Computed values

compound	symmetry	case	measured	method	remark	result
InGaNSb	R3m	-	-	optB88-vdW	-	elastic stiffness coefficient c<sub>33</sub> 110.3 GPa; elastic stiffness coefficient c<sub>44</sub> 18.24 GPa
K2AlBZrO6	R3m	-	-	PBE	-	lattice parameter a 5.628 Å; lattice parameter c 17.55 Å; D<sub>calc</sub> 3.137 g/cm3; mean nearest-neighbor separation 1.829 Å
Ge4SSe3	Pm	-	GeS0.25Se0.75 (alloy, Pnma): band gap 1.27 eV (nanostructure, diffuse reflectance)	HSE06@PBE	-	theoretical E<sub>gap</sub> 1.22 eV
L12 Pt<sub>3</sub>Sn	-	-	-	PBEsol	-	mean density of states in a window of roughly ±0.2 eV centred on E<sub>F</sub> 0.316 states/eV per atom; mean Fermi velocity ⟨v<sub>F</sub>⟩ 3.072 10⁵ m/s
LiAuIn<sub>2</sub>Se<sub>4</sub>	I-4	-	-	MACE-MPA-0+D3(BJ) (machine-learned potential)	-	average volume per atom 26.3 Å3/atom
In2Al2P3As	Pm	on the lattice of In2Al2P3Sb	-	PBEsol	-	v<sub>t</sub> (polycrystal) 3.073 km/s; Debye temperature (elastic) 347.4 K
Sr2LaRuO6	R-3	+1.5% biaxial strain in the (11-20) plane	-	vdW-DF	doubtful	electron effective mass 0.82 m₀
NaCl-type CsCl	-	-	melting point 646 °C (β, NaCl type)	r2SCAN	-	melting point 820.1 K